Calculated properties

Measurements on LiNbO3 (R3c) find a volume of 10.63 Å³/atom (293 K, diffraction). When LiNbO3 [C2/m] is calculated with MACE-MPA-0 (machine-learned potential), the cell volume per atom is 13 Å³ per atom.